{"formula": "ScInAl2N4", "sg": "R3m, no. 160", "case": "(0001)-plane biaxial strain: +1.5%, cell clamped out of plane", "xc": "HSE", "calculated bandgap [eV]": 2.8}
{"formula": "Zn6S5Se", "sg": "Pmm2", "xc": "HSE", "calculated bandgap [eV]": 2.9}
{"formula": "SnMn2S6", "sg": "P-3m1, no. 164", "case": "lattice parameters set to TiMn2S6 values", "xc": "HSE", "calculated bandgap [eV]": 0.4}
{"formula": "Ga4AlAs3N2", "sg": "C2, no. 5", "xc": "DSH+SOC", "calculated bandgap [eV]": 1.3}
{"formula": "scheelite-type CaMoO4", "sg": "I41/a", "case": "+3% uniaxial strain along [110], other dimensions held", "xc": "DFT-LDA", "calculated bandgap [eV]": 3.5, "observed": "unstrained CaMoO4 (tetragonal scheelite, I41/a): band gap 4.5 eV (single crystal, optical absorption)"}
{"formula": "NbS2", "sg": "P4_2/mnm, no. 136", "case": "at 2.5 GPa", "xc": "HSE", "calculated bandgap [eV]": 0.0, "observed": "NbS2 (P63/mmc) at ambient pressure: band gap 0 eV (a metal, no gap)"}
{"formula": "Al2PBi", "sg": "I-42d, no. 122", "case": "+3% [001] uniaxial strain, lateral dimensions fixed", "xc": "HSE", "calculated bandgap [eV]": 1.6}
{"formula": "Ag4NiAu", "sg": "P4/mmm, no. 123", "case": "lattice parameters set to Rh4NiAu values", "xc": "AM05+SOC", "calculated bandgap [eV]": 0.0}
{"formula": "NbWRuCu", "sg": "Pmm2", "xc": "r²SCAN", "calculated bandgap [eV]": 0.0}
{"formula": "Co2Si", "sg": "Fm-3m, no. 225", "xc": "HSE", "calculated bandgap [eV]": 0.0, "observed": "Co2Si (Pnma): band gap 0 eV (metallic, no gap)"}
{"formula": "Ba2ZnWO6", "sg": "Fm-3m", "xc": "HSE06@PBE", "calculated bandgap [eV]": 4.9}
{"formula": "B20 RuGe", "case": "+2% [111] uniaxial strain", "xc": "HSE12s", "calculated bandgap [eV]": 0.6, "observed": "unstrained RuGe (B20 cubic, P213): band gap 0.15 eV (ceramic, electrical resistivity)"}